First-principles data

PBE+D3(BJ) predicts that trigonal TiHf$_2$Se$_4$Te$_2$ [P3m1] (biaxially strained by +0.8% in the (0001) plane) has a mean atomic volume of 24.8 A^3/atom.

DFT (PBE) predicts that Ga2PBi [R3m] (-1% uniaxial strain along [0001]) has a mean atomic volume of 26.7 A^3/atom.

r2SCAN meta-GGA predicts that zinc blende MgTe has a mean atomic volume of 33.7 A^3/atom. When MgTe (P63mc) is measured, the volume is 32.42 Å³/atom (diffraction).

MACE-MPA-0 (machine-learned potential) gives L12 ZrIr3 [Pm-3m] (+0.5% biaxial strain in the (001) plane) a mean atomic volume of 16.0 A^3/atom. As measured, unstrained ZrIr3 (Pm-3m) has a volume of 15.29 Å³/atom (diffraction).

DFT (PBE) predicts that Co2RuO4 [Imma] (-1% uniaxial strain along [010]) has a mean atomic volume of 10.2 A^3/atom.

PET-MAD-S 1.6 (machine-learned potential) gives NiAs-type MoN (pressure: 10 GPa) a mean atomic volume of 9.7 A^3/atom. Experiment gives MoN (P63mc) at ambient pressure a volume of 10.01 Å³/atom (diffraction).

MACE-MPA-0 (machine-learned potential) gives Ba2ZrTiO6 [P4/mmm] a mean atomic volume of 14.3 A^3/atom.

DFT (PBE) predicts that trigonal Ga$_3$PAs$_2$ [P3m1] has a mean atomic volume of 22.7 A^3/atom.

DFT (PBEsol) predicts that tetragonal SnZrSr$_2$O$_6$ [I4/m] (biaxially strained by -0.8% in the (100) plane) has a mean atomic volume of 13.4 A^3/atom.

AM05 predicts that CoAgCu2 [Pmm2] (+1.6% uniaxial strain along [001]) has a mean atomic volume of 12.6 A^3/atom.

DFT (PBE) predicts that tetragonal Al$_2$GaMn$_2$Si [P4mm] has a mean atomic volume of 14.5 A^3/atom.

EAM (force field) predicts that tetragonal TaW$_2$ [I4/mmm] has a mean atomic volume of 16.4 A^3/atom.